## In5 N2 P3 (Cm), (010) surface, film 7.8 angstroms in thickness
optB88-vdW results
calculated smallest direct gap: 0.865 eV

## Ca2 Co4 Ge3 P1 (P4mm)
DFT-HSE06 results
remark: doubtful
formation energy: -0.40 eV/atom

## MgFe3O5 (Cmcm)
HLE17 results
remark: not the ground state
density of states within about 0.4 eV of the Fermi level: 0.312 states/eV per atom
spin polarisation near the Fermi level: -99.78 %
largest spin moment on one atom: 3.932 μB

## Mo4Al3 (I4/mmm), W substituting for Mo (next to 6 Al and 8 Mo), 1 in 20
SG4 results
density of states within about 0.4 eV of the Fermi level: 0.535 states/eV per atom

## half-Heusler LiGaSi
DFT-PBEsol results
volume: 16.8 Å³/atom
measured: volume = 18.83 Å³/atom (diffraction)

## Mo2 Ta2 W3 (C2/m), titanium substitutional on tantalum (Ti_Ta), 1 in every 8 substituted
DFT-PBEsol results
density of states within about 0.4 eV of the Fermi level: 0.597 states/eV per atom

## Al2 Ni1 Ti1, (001)-oriented film, ≈12-Å-thick layer, indices in the ordered crystal's lattice basis
DFT-HSE06 results
work function: 3.99 eV

## alpha-silver gallate (R-3m), tungsten substitutional on gallium (W_Ga), 1 in every 7 substituted
DFT-r2SCAN results
remark: doubtful: the moment doesn't fit the electron count, so bands are partly filled on this k-mesh
net spin moment of the cell: 2.344 μB
largest spin moment on one atom: 1.715 μB